Simulation summary

- BaCa3S4 [P4/mmm]: GGA-PBEsol calculated Eg 1.95 eV
- Ag2TaNbO6 [R3]: r²SCAN formation energy from the elements -2.15 eV atom⁻¹
- Hf4Zr4Mo3WIr4 [P-43m], -1.5% biaxial strain in the (001) plane: r2SCAN-L calculated Eg 0.00 eV
- NbPt7 [Fm-3m]: GFN1-xTB (tight binding) bulk modulus B0 176 GPa
- δ′-NbN [P63/mmc], -1.5% uniaxial strain along [11-20]: r²SCAN lattice constant a 2.970 Å, c-axis lattice parameter 5.595 Å, crystal density 8.395 g/cm3, mean nearest-neighbour distance 2.202 Å, smallest first-neighbour distance of niobium 2.202 Å, first-shell Nb bond distance (max.) 2.215 Å [experiment: unstrained NbN (B1 (NaCl), Fm-3m): density = 8.43 g/cm³; unstrained NbN (δ', anti-NiAs type, P63/mmc): a = 2.968, c = 5.549 Å (298 K)]
- Ba2ScN4 [I4/mmm], on the lattice of Ba2ScO4: r²SCAN D(E) averaged from about 0.2 eV below to about 0.2 eV above EF 0.942 states/eV per atom
- RbSbV2O6 [I-42m], at 9 GPa: LAK magnetic moment per atom 0.20 μB per atom
- B11 TiAg, -0.8% uniaxial strain along [110]: EAM (force field) average volume per atom 17.7 Å³/atom [experiment: unstrained TiAg (P4/mmm): volume = 17.17 Å³/atom (diffraction)]
- Nb2Cu3 [I4/mmm]: r²SCAN formation energy from the elements 0.16 eV atom⁻¹
- TaS2 [Pa-3]: rev-vdW-DF2 D(E) averaged from about 0.4 eV below to about 0.4 eV above EF 0.893 states/eV per atom, ΔE (vs. P-6m2 phase) 413.9 meV per atom
- I [I4/mmm], at 6 GPa: PBEsol+D3(BJ) D(E) averaged from about 0.2 eV below to about 0.2 eV above EF 0.437 states/eV per atom, ⟨vF⟩ 13.54 10⁵ m/s
- ScInSe2 [P-3m1], on the lattice of ScInTe2: PET-MAD-S 1.6 (machine-learned potential) elastic stiffness coefficient c44 10.58 GPa, ν_VRH 0.203, polycrystalline longitudinal sound velocity 3.180 km/s, polycrystalline shear wave velocity 1.942 km/s, Debye temperature from elastic constants 202.8 K